gas-phase dissociative electron attachment e⁻ + SnMe2Et → SnMe2 + C2H5⁻ / r2SCAN-D4//ωB97X-D3(BJ) (remark: not checked against measurements) / thermochemical threshold energy at 0 K: 1.84 eV
isolated neutral In–Ir atom pair, lowest state found, impact parameter b = 0, vs. E_cm / scalar-relativistic LDA (remark: not checked against measurements; lacks spin-orbit coupling, which matters here) / distance of closest approach (at 1 eV): 1.901 Å / distance of closest approach (at 3 eV): 1.840 Å / distance of closest approach (at 10 eV): 1.694 Å / distance of closest approach (at 30 eV): 1.492 Å / distance of closest approach (at 100 eV): 1.235 Å
amorphous Si3N4 with 4.3 NH2 and 4.3 NH per nm², reaction ZrCp(NMe2)3 → ZrC11H23N3* (in which the surface's N-Si bond parts; ZrCp(NMe2)3 = (cyclopentadienyl)tris(dimethylamido)zirconium), 1.16 nm² cell, gas at 10 Pa / transition-state theory on r2SCAN+rVV10 (remark: this method missed its lab check on sticking probabilities; its edge-sharing tetrahedra may be unusually reactive; one patch of a glass that a learned potential made; the slab has a lower form; with estimated vibrations) / log10 of the prefactor of the reaction from the adsorbed state in s⁻¹ (250 °C): 10.9 / log10 of the rate constant of the reaction from the adsorbed state in s⁻¹ (250 °C): -4.1
isolated neutral F–Hg atom pair, zero of energy at infinitely separated atoms, lowest electronic state obtained / scalar-relativistic r2SCAN (remark: not checked against measurements) / interaction energy (2 Å apart): -1.676 eV
RuAl [Pm-3m, No. 221], (5 -1 1) free surface, unreconstructed, vicinal to Al-ended (100), second lowest-energy edge termination in PBEsol at midway chemical potentials, whose least coordinated atom is Al with 4 neighbours, with 1 more Al atom per period than the crystal and its terraces would have / LDA on rescaled PBEsol geometries (remark: not checked against measurements) / surface energy (chemical potentials midway between the pure elements' limits): 2.00 J/m2
TiSi2 [Fddd, No. 70], random distribution of interstitial carbon, defect-to-lattice-site ratio 6.2:100 / PBEsol (remark: a cell changed shape, which a film might not allow) / shortest distance from C to the nearest C: 2.81 Å / shortest distance from C to the nearest Ti: 1.95 Å / shortest distance from C to the nearest Si: 1.78 Å / shortest distance from Ti to the nearest Ti: 2.95 Å / shortest distance from Ti to the nearest Si: 2.39 Å / shortest distance from Si to the nearest Si: 2.37 Å
bare W(110), HfCl4 adsorbed on a full inhibitor layer of hexafluoroacetylacetone (enol) (bound by Hhfac → C5HO2F6* + ½ H2; 2.0 per nm²), less one molecule per cell,, 1.48 nm² cell, gas at 10 Pa / transition-state theory on optB88-vdW//r2SCAN+rVV10 (remark: not checked against measurements; with estimated vibrations) / log10 of the equilibrium fractional coverage by the intact molecule, ignoring reactions (250 °C): 0.0
monoclinic ZrO2, substitutional Fe on the Zr site (Fe_Zr), global-minimum configuration found for each charge state / HSE06 (remark: the spin is unsure; the supercell may bias an open shell's anisotropy; not checked against measurements) / transition level above the valence band top at a hydrostatic volume change of -1.5% (0/-1): 0.819 eV / transition level above the valence band top at a hydrostatic volume change of +1.5% (0/-1): 0.796 eV / transition level above the valence band top at -2% biaxial strain in the (001) plane (0/-1): 1.021 eV / transition level above the valence band top at +2% biaxial strain in the (001) plane (0/-1): 0.701 eV / transition level above the valence band top at -1% strain under uniaxial stress along [100] (0/-1): 0.837 eV / transition level above the valence band top at +1% strain under uniaxial stress along [100] (0/-1): 0.762 eV
H-terminated Si(001)-(2×1) under −3.0% biaxial strain, reaction PH3(g) + H* → PH2* + H2(g) (exchange with a surface group; the two bonds swap partners) at a surface Si atom, 2.22 nm² surface cell / RPBE//r2SCAN+rVV10 (remark: not checked against measurements) / activation barrier (from the adsorbed state): 2.11 eV / transition-state energy (relative to the separated reactants): 2.33 eV / reverse barrier (from the adsorbed products): 2.30 eV / overall barrier (largest rise from any state to a later one, desorption included): 2.33 eV
a-InGaO (In:Ga = 1:1), In atom (neighbours O at 2.02, 2.05, 2.17, 2.28 and 2.49 Å; nearest metal Ga at 3.18 Å; 1.97 Å from the defect) at an O vacancy (charge +1; the missing O was bonded to 3 In; nearest metals In at 2.0 Å, In at 2.1 Å, In at 2.5 Å, Ga at 3.4 Å and In at 3.4 Å) / LAK on r2SCAN geometries (remark: not checked against measurements; a learned potential made the glass; the isotropic part lacks core polarization; this form is never the stable one in HSE06) / isotropic ¹¹⁵In hyperfine coupling: 446 MHz / principal ¹¹⁵In hyperfine value (smallest in size): 409 MHz / principal ¹¹⁵In hyperfine value (middle in size): 417 MHz / principal ¹¹⁵In hyperfine value (largest in size): 511 MHz
2H-MoSe2, substitutional Y on the Mo site (Y_Mo) / HSE06 / distance from the Y atom to its nearest neighbour, Se (charge 0): 2.70 Å / displacement of the Y atom from the lattice site (charge 0): 0.00 Å / distance from the Y atom to its nearest neighbour, Se (charge -1): 2.69 Å / displacement of the Y atom from the lattice site (charge -1): 0.01 Å / distance from the Y atom to its nearest neighbour, Se (charge -2): 2.69 Å / displacement of the Y atom from the lattice site (charge -2): 0.03 Å
gaseous TaHF4 / PBE0-D3(BJ) / Ta-H distance (centre to ligand): 1.739 Å / shortest Ta-F distance (centre to ligand): 1.841 Å / longest Ta-F distance (centre to ligand): 1.866 Å / intrinsic atomic orbital charge on the central Ta: 2.01 e / Bader charge on the central Ta: 3.01 e
N2H4 on EtCp-precovered Ru(0001) (1.9 EtCp/nm²), surface cell area 1.59 nm² / rev-vdW-DF2 / net Bader charge on the adsorbate: 0.14 e / work function change on adsorption: -0.44 eV / highest harmonic wavenumber of the adsorbate: 3338 cm-1
hcp Zn / r2SCAN + Boltzmann transport / phonon-limited resistivity at 295 K (along a): 6.58 μΩ cm / phonon-limited resistivity at 295 K (along c): 8.41 μΩ cm / phonon-limited resistivity at 295 K (averaged over directions): 7.09 μΩ cm
a-InGaO (In:Ga = 3:1), In atom (bonded to 5 O; 2.98 Å from the defect) at an O vacancy holding one H (charge -1; as H on metal; the missing O was bonded to 3 In and 1 Ga; nearest metals Ga at 1.3 Å, In at 1.7 Å, In at 2.6 Å, In at 2.6 Å and In at 3.7 Å) / LAK on r2SCAN geometries (remark: such values missed their lab check, which had only other elements; a learned potential made the glass; metals trap two of the electrons, and in HSE06 such forms are almost never as stable as charge +1) / quadrupole coupling C_Q of ¹¹⁵In: 371 MHz
bare α-quartz SiO2(0001), closed by siloxane bridges, band of the scissor of CH2 bonded to C and N (mixed with the antisymmetric deformation of CH3 bonded to C; the higher in wavenumber of 2 such; one mode per cell) at the reacting site after the step Hf(NEtMe)4 → Hf(NEtMe)3* + NEtMe*, cell area 1.4 nm² / r2SCAN+rVV10 (remark: such values missed their lab check in r2SCAN+rVV10; the product may have lower forms) / harmonic wavenumber: 1499 cm-1
Ti(HF)NF2 adsorbate on the N/Ti-terminated TiN(100) facet / rev-vdW-DF2 (remark: a bond is so stretched that an adsorbate may be little more than its pieces; some starts fell apart, so it may be short-lived) / net Bader charge on the adsorbate: -0.87 e / work function change on adsorption (one adsorbate per 1.07 nm²): 0.59 eV / highest harmonic wavenumber of the adsorbate: 2647 cm-1
CaSn3 [Pm-3m, No. 221], r2SCAN-optimized geometry / LAK (remark: the lattice has imaginary phonons at 295 K in one or more functionals) / product ρλ of resistivity and mean free path (constant mean free path): 18.2 ×10⁻¹⁶ Ω m²
InGaZnO4 (amorphous), Ga atom (bonded to 4 O; 3.01 Å from the defect) at interstitial H (charge -1; as H on metal; nearest metals Zn at 1.7 Å, Zn at 1.8 Å, Ga at 3.0 Å, Ga at 3.0 Å and Zn at 3.2 Å) / LAK on r2SCAN geometries (remark: such values missed their lab check; a learned potential made the glass; usually not the lowest form at this charge) / quadrupole coupling C_Q of ⁷¹Ga: -22.9 MHz
the gas-phase reaction SnCl(NMe2)3 → Sn(NMe2)3 + Cl / a collision-limit estimate on ωB97M(2)//PBE0-D3(BJ) (remark: not checked against measurements) / log10 of an upper bound on the high-pressure rate constant in s⁻¹ (200 °C): -24.4 / log10 of an upper bound on the high-pressure rate constant in s⁻¹ (300 °C): -17.1 / log10 of an upper bound on the high-pressure rate constant in s⁻¹ (400 °C): -12.0
the gas-phase dissociative electron attachment e⁻ + nPrOH → C2H5⁻ + CH2OH, parent molecule: 1-propanol / CCSD(T)//ωB97X-D3(BJ) (remark: not checked against measurements) / thermochemical threshold energy at 0 K: 3.86 eV
monoclinic HfO2(-111) ALD starting surface with 2.3 terminal hydroxyls and 2.3 bridging hydroxyls (OH) per nm², reaction O-H* + Zr(NMe2)4 → O-Zr(NMe2)3* + HNMe2 (first ligand exchange), 1.31 nm² surface cell / RPBE//r2SCAN+rVV10 (remark: r2SCAN+rVV10 missed its lab check on barriers) / activation barrier (from the adsorbed state): 0.05 eV / transition-state energy (relative to the separated reactants): 0.89 eV / reverse barrier (from the adsorbed products): 0.49 eV
acetylacetone (enol) adsorbed on bare β-Ga2O3(010), coverage 0.73 per nm², reacted: split into C5H7O2 (on Ga) and H (on O), 1 O-H bond opened / HSE06-D3//r2SCAN+rVV10 (remark: the surface is metastable, as it has a lower form; other products may be lower) / reactive adsorption energy from the gas (negative if exothermic): -3.24 eV
VSi2 [P6222] / r2SCAN+rVV10 on rescaled r2SCAN geometries / energy of formation: -0.49 eV/atom; vs measured: formation enthalpy -112 kJ/mol, or -0.388 eV per atom (give or take 0.021, by high-temperature calorimetry)